Calculated properties

- ZrS₂, two-dimensional (2D) nanosheet: LDA valence band maximum below the vacuum level 6.5 eV
- ZrO₂, slab cut parallel to the (100) plane, about 7 Å thick, with S for the outermost O: r²SCAN valence band maximum below the vacuum level 6.9 eV
- InGaO3 [R-3], (0001) surface, 18.8 Å film: PBE valence band maximum below the vacuum level 6.2 eV
- Cs2SiF6 [Fm-3m], (110) surface, 12.5 Å film: r²SCAN+rVV10 valence band maximum below the vacuum level 8.2 eV
- Cu2O [Pn-3m], (111) surface, 7.3 Å film: AM05 valence band maximum below the vacuum level 4.9 eV; vs experiment: ionisation energy = 5.78 eV ((111) face, 90 K, 6 eV laser photoemission)
- CdI2-type HfS₂, two-dimensional (2D) nanosheet, 4 layers: optB86b-vdW valence band maximum below the vacuum level 6.5 eV
- In₂BrI [No. 38], (010) surface plane, 9.3 Å film: PBEsol valence band maximum below the vacuum level 5.0 eV
- NaCl-type MgSe, (110) surface plane, 9.7 Å film: PBEsol+D3 valence band maximum below the vacuum level 4.7 eV
- CoNiF₄ [No. 65], (010) surface plane, 10.0 Å film: PBE valence band maximum below the vacuum level 5.9 eV
- Rb₂ClI [No. 123], (110) surface plane, 14.6 Å film: PBEsol valence band maximum below the vacuum level 5.1 eV
- InSb₃Te₆, two-dimensional (2D) nanosheet: PBE+D4 (remark: doubtful) valence band maximum below the vacuum level 4.8 eV
- ScGaN₂ [No. 156], (11-20) surface plane, 6.8 Å film: HSE06 valence band maximum below the vacuum level 5.1 eV
- InScAl2O6 [P21/c], (001) surface, 5.1 Å film: PBE valence band maximum below the vacuum level 6.5 eV
- MgZn₅O₆ [No. 157], (10-10) surface plane, 14.8 Å film: HSE06@PBE valence band maximum below the vacuum level 7.7 eV
- Ga5P2As3 [R3m], (11-20) surface, 7.9 Å film: PBE+D3(BJ) valence band maximum below the vacuum level 5.1 eV
- monoclinic HfO₂, (010) surface plane, 10.4 Å film: AM05 valence band maximum below the vacuum level 3.4 eV